Computed values

Within PBE+D3(BJ), HfZrP₂I₂ [Pm, No. 6] is found to have a computed band gap of 1.4 eV.
Within HSE06@PBE, In6Al2P6SbAs [Cm] is found to have a computed band gap of 1.2 eV.
Within DFT (r2SCAN), the (110) surface of TiCoCuAl [Pmm2] (6.5 Å film) is found to have a surface energy of 1.6 J/m².
Within Tersoff (force field), zinc-blende GaAs(110) (t_film = 16.3 Å) is found to have a surface energy of 0.9 J/m². Experimentally, it has a surface energy of 0.86 J/m² (zinc-blende, (110) face).
An isolated sheet of Bi₆TeS₅Se₃ was studied in r2SCAN+D3(BJ) (remark: doubtful: it includes the strain energy of another functional's geometry), where its energy of mixing from Bi2Te2Se and Bi2S2Se as such sheets equals -8.632 meV/atom.
beta-Si₃N₄(0001) (t_film = 4.4 Å) was studied in DFT (PBEsol), where its surface energy equals 3.0 J/m². Experimentally, Si3N4 (phase not stated) has a mean surface energy of 1.8 J/m² (clean powder).
TiPdSi₂ [Pmn2₁, No. 31] was studied in MACE-MPA-0 (machine-learned potential), where its volume equals 14 Å³ per atom.
Within DFT (PBEsol), the (001) face of villiaumite (NaF) (t_film = 11.6 Å) is found to have an ionization energy of 6.8 eV.
Within DFT (PBE), rutile-type ZrO₂ is found to have a computed widest gap near the Fermi level of 3.552 eV and a computed gap between filled and empty levels of 3.552 eV. Experiment gives ZrO2 (P21/c) a band gap of 5.5 eV.
Sc₂AlGaO₆ [R3, No. 146] was studied in DFT (PBEsol), where its energy of mixing from ScAlO3 and ScGaO3 in the R32 structure equals -2.314 meV/atom.
In₃GaAlP₄As [Cm, No. 8] was studied in DFT (r2SCAN), where its electron effective mass equals 0.10 electron masses.
Within DFT (PBEsol), a Co-on-Ir substitution in A15 Mo₃Ir (1 out of 8) is found to have a density of states within about 0.4 eV of the Fermi level of 1.080 states/eV per atom, a spin polarisation near the Fermi level of -3.04 % and a net spin moment of the cell of 1.908 μB.
Within SevenNet-l3i5 (machine-learned potential), neutral H in an interstitial position in Mo₄SeTe₇ [P3m1, No. 156] (supercell size: 36 atoms, reference: pure elements) (remark: doubtful: it includes the strain energy of another functional's geometry) is found to have a formation energy of 1.0 eV.
Within PBE+D3(BJ), an isolated sheet of NbW₂S₃Se₃ [Cm, No. 8] (1-layer) is found to have a density of states within about 0.2 eV of the Fermi level of 0.420 states/eV per atom.
A neutral Ni-on-Rh antisite in RhNiAl2 [P4/mmm] (32-atom cell, from the pure elements) was studied in DFT (PBE) (remark: doubtful: it includes the strain energy of another functional's geometry), where its formation energy equals 0.8 eV.
Within DFT (r2SCAN), Na2AgAuTeSe [Pmm2] is found to have a volume of 23 Å³ per atom.
Within MACE-MPA-0 (machine-learned potential), a neutral O vacancy in Ge2N2O [Cm] (30-atom cell, from the pure elements) is found to have a formation energy of 3.7 eV.
MgZn5Al4N8 [C2] was studied in DFT (r2SCAN), where its mean distance from Mg to its 6 nearest neighbours equals 2.305 Å and its mean distance from Zn to its 6 nearest neighbours equals 2.415 Å.
Within DFT (PBE), a Pb-on-In substitution (site 4 of 7) in In₇As₂Sb₅ [R3m, No. 160] (4.76% Pb-doped) is found to have a lattice constant a of 4.624 Å, a lattice constant c of 79.00 Å, a mean distance from the doped site to its 4 nearest neighbours of 2.927 Å and a change in volume per atom of 0.890 %.
Within PW91, Sc₂O₃(11-20) [R3m, No. 160] (t_film = 5.1 Å) is found to have an electron affinity of 1.9 eV.
A Ga-on-Si substitution (next to 2 Ge, 1 Ir and 5 Ni) in IrNi₃GeSi₃ [Pm, No. 6] (1 out of 12) was studied in DFT (PBEsol), where its lattice constant a equals 5.263 Å, its lattice constant b equals 3.359 Å, its lattice constant c equals 5.816 Å, its mean distance from the doped site to its 8 nearest neighbours equals 2.539 Å and its change in volume per atom equals 0.452 %.
A neutral Si-on-C antisite defect in 2H-SiC (Si-rich environment, 48 atoms per supercell) was studied in revTPSS (remark: doubtful: it includes the strain energy of another functional's geometry), where its formation energy equals 3.5 eV.
Mg₂SiGeP₄ [I-4, No. 82] was studied in PET-OMat-S (machine-learned potential), where its formation energy equals -0.4 eV per atom.
Within DFT (LDA), Y2LaScSi4O14 [C2] is found to have a density of 4.184 g/cm³, a mean distance to the nearest neighbour of 1.732 Å, a lattice constant a of 10.46 Å, a lattice constant b of 8.808 Å, a lattice constant c of 6.855 Å and a β of the conventional cell of 118.7 °.